formula  symmetry  system  functional  remark  result  measured
orthorhombic CaZnHf2O6  Imm2, no. 44  -  hybrid DFT (HSE06)  -  computed band gap 5.04 eV  -
tetragonal CuAlSe2  P42/m, no. 84  -  PET-OMAD-S (machine-learned potential)  -  Voigt–Reuss–Hill shear modulus 4.40 GPa; E_VRH 11.85 GPa; C11 18.02 GPa; C12 10.67 GPa; C13 3.89 GPa; C33 48.30 GPa  -
cubic AgI  Fm-3m, no. 225  -  GFN1-xTB (tight binding)  -  volume per atom 28.9 A^3/atom  AgI (P6mm): volume = 34.45 Å³/atom (diffraction)
GeSi2  P3m1  -2.4% uniaxial strain along [0001]  WC  -  computed min. direct gap 0.799 eV  -
orthorhombic Ca2SnO4  Pbam, no. 55  -  PET-OMat-S (machine-learned potential)  -  volume per atom 13.5 A^3/atom  volume = 13.02 Å³/atom (diffraction)
tetragonal Ti2IrSi2  P4/mbm, no. 127  -  DFT-PBEsol  doubtful  ρab (phonon-limited, 300 K) 151.3 micro-ohm cm; c-axis electron-phonon resistivity at 300 K 47.55 micro-ohm cm; electron-phonon coupling parameter 0.329; 300 K electron mean free path 3.309 nm  -
monoclinic MgZnZrTiN4  P2/m, no. 10  -  DFT-PBEsol  -  ΘD (elastic) 677.8 K  -
rhombohedral Ca2Ir3Si  R-3m, no. 166  -  PET-MAD-S 1.6 (machine-learned potential)  -  formation enthalpy -0.71 eV per atom  -
tetragonal V3Se2  I4/mmm, no. 139  -  DFT (LDA)  -  C33 59.59 GPa; C44 9.10 GPa; νH 0.280  -
tetragonal Li6SbAs  P4/nmm, no. 129  periodic 2/2 multilayer  PET-OMAD-S (machine-learned potential)  -  Voigt–Reuss–Hill shear modulus 24.67 GPa; E_VRH 59.87 GPa; νH 0.214; polycrystalline longitudinal sound velocity 4.618 km s⁻¹; shear sound speed (polycrystalline) 2.787 km s⁻¹; ΘD (elastic) 367.3 K  -
rhombohedral Ni2Ru3  R-3m, no. 166  cell parameters taken from Ni2Cu3  DFT (r2SCAN)  -  lowest q = 0 optical phonon frequency ν_opt (minus sign if imaginary) 97.91 cm^-1  -
monoclinic Cu2CdPbSTe3  Cm, no. 8  -  SevenNet-0 (machine-learned potential)  -  formation enthalpy -0.25 eV per atom  -
alpha-Zr  -  applied [11-20]–[0001] shear of +1.5%  DFT-PBEsol  -  electron-phonon coupling parameter 0.719; 300 K electron mean free path 3.031 nm  Zr (hcp, P63/mmc): electron–phonon coupling constant = 0.41 (by McMillan's formula, Coulomb pseudopotential taken as 0.13)
ScAuGe  F-43m  +1.6% uniaxial strain along [111]  hybrid DFT (HSE06)  -  computed band gap 0.43 eV  -
Nb5Bi  Cmmm  -  WC  -  average DOS within approximately ±0.4 eV of the Fermi level 0.832 states/eV per atom  -
NaICl2  P63/mmc  -  DFT (r2SCAN)  -  static dielectric constant ε0 7.2  -
monoclinic MoNbCN  P21/m, no. 11  cell parameters taken from TiNbCN  HISS  -  average DOS within approximately ±0.2 eV of the Fermi level 0.273 states/eV per atom  -
TaZr4TiN6  P4mm  -  PET-OMat-S (machine-learned potential)  -  volume per atom 11.5 A^3/atom  -
hcp Ag  P63/mmc  -  DFT (LDA)  -  average DOS within approximately ±0.2 eV of the Fermi level 0.285 states/eV per atom; Fermi-surface average of vF 12.90 10⁵ m/s  -
trigonal RbCu3Se2  P-3m1, no. 164  -  GW (G0W0 from r2SCAN)  -  computed band gap 1.85 eV  -
orthorhombic Cu2HgSnSe2Te2  Fmm2, no. 42  ε_[010] = -0.5%, uniaxial  SevenNet-0 (machine-learned potential)  -  lowest q = 0 optical phonon frequency ν_opt (minus sign if imaginary) 31.31 cm^-1  -
orthorhombic Ba2IrO3  Immm, no. 71  -  DFT-PBEsol  -  lowest q = 0 optical phonon frequency ν_opt (minus sign if imaginary) 83.10 cm^-1  -
wurtzite ZnS  P63mc  +2.25% shear strain between [0001] and [11-20]  DFT (r2SCAN)  -  lattice thermal conductivity at 300 K, averaged over x, y and z 33.92 W m⁻¹ K⁻¹; lattice contribution to the thermal conductivity normal to the c axis at 300 K 33.32 W m⁻¹ K⁻¹; κph ∥ c at 300 K 35.13 W m⁻¹ K⁻¹; mean phonon thermal conductivity κph at 300 K, excluding phonon-isotope scattering 37.42 W m⁻¹ K⁻¹  ZnS (cubic, F-43m): thermal conductivity = 27 W/(m K) (single crystal, undoped); unstrained ZnS (phase not stated): thermal conductivity = 27 W/(m K) (polycrystal, CVD, multispectral grade); unstrained ZnS (wurtzite, P63mc): thermal conductivity = 27 W/(m K) (in the basal plane)
tetragonal Sr2Mn2OTe2F2  I4/mmm, no. 139  -  HISS  -  computed min. direct gap 3.248 eV; largest on-site spin moment 4.324 μ_B  -